| crystal | space group | system | expt. | theory | remark | result |
|---|---|---|---|---|---|---|
| AgZn<sub>3</sub>Cd<sub>6</sub>Sr | P-6m2 | - | - | PET-OMat-S (machine-learned potential) | - | c<sub>44</sub> 14.98 GPa; maximum phonon frequency at Γ (simulation cell) 147.2 cm^-1; alloy formation enthalpy from the P-6m2 parent compounds SrCd<sub>6</sub>Zn<sub>4</sub> and SrCd<sub>6</sub>Ag<sub>4</sub> -0.782 meV atom⁻¹; Poisson's ratio (Voigt–Reuss–Hill average) 0.374; polycrystalline longitudinal sound velocity 3.038 km/s; transverse wave speed c<sub>T</sub> in a polycrystalline solid 1.364 km/s |
| Hg<sub>3</sub>STe<sub>2</sub> | Cmc2<sub>1</sub> | - | - | PET-OMat-S+D3(BJ) (machine-learned potential) | - | arithmetic mean of the Voigt and Reuss shear moduli 12.34 GPa; E<sub>Hill</sub> 33.86 GPa; Poisson's ratio (Voigt–Reuss–Hill average) 0.373; polycrystalline longitudinal sound velocity 2.802 km/s; transverse wave speed c<sub>T</sub> in a polycrystalline solid 1.262 km/s; elastic Debye temperature θ<sub>D</sub> 133.8 K |
| BiMg<sub>8</sub> | I4/mmm | (110) surface plane, t<sub>film</sub> = 13.7 Å | - | HSE | - | D(E) averaged from about 0.2 eV below to about 0.2 eV above E<sub>F</sub> 0.441 states/eV per atom |
| InZnNiPd | F-43m | (110) surface plane, t<sub>film</sub> = 8.7 Å | - | r²SCAN | - | workfunction 4.64 eV |
| hcp Co | P6<sub>3</sub>/mmc | - | ordered moment = 1.71 μB (powder, for Co) | PBEsol+SOC | - | D(E) averaged from about 0.2 eV below to about 0.2 eV above E<sub>F</sub> 0.861 states/eV per atom; maximum spin magnetic moment on a single atom 1.551 μ_B; maximum on-site orbital magnetic moment (absolute value) 0.067 μ_B |
| TiBa<sub>2</sub>O<sub>4</sub> | P2<sub>1</sub>/c | Sr<sub>Ba</sub> (6-fold site), on 1 of 8 sublattice sites | - | GGA-PBEsol | - | substitution energy E<sub>sub</sub> 0.07 eV |
| Hg<sub>2</sub>Cd<sub>5</sub>MgTe<sub>8</sub> | Pm | V<sub>Te</sub><sup>0</sup> (site 5 of 8), relative to the pure elements, supercell of 32 atoms | - | AM05 | doubtful: it includes the strain energy of another functional's geometry | E<sub>f</sub> 0.10 eV |
| monoclinic ZrO2 | P21/c | Mg substituting for Zr, 1 in 8 | undoped ZrO2 (P21/c): band gap = 5.5 eV | r²SCAN-L | - | calculated width of the largest electronic gap close to E<sub>F</sub> 3.273 eV; calculated HOMO-LUMO energy gap ΔE<sub>HL</sub> 0.419 eV |
| WNbSi<sub>2</sub>C<sub>4</sub> | P3m1 | - | - | TM | - | D(E) averaged from about 0.4 eV below to about 0.4 eV above E<sub>F</sub> 0.362 states/eV per atom |
| VBaO<sub>3</sub> | R-3m | - | - | rVV10 | doubtful: the k-mesh, or the interpolation on it, may be too coarse | net magnetization 0.06 μB/atom |
| Ru<sub>3</sub>Ca<sub>2</sub>O<sub>8</sub> | C2/m | - | - | GGA-PBEsol | doubtful | bulk modulus 147 GPa |
| Cu<sub>4</sub>Mg<sub>2</sub>Ca | I4/mcm | (100) surface plane, t<sub>film</sub> = 7.7 Å | - | r²SCAN | - | γ<sub>surf</sub> 1.05 J/m2 |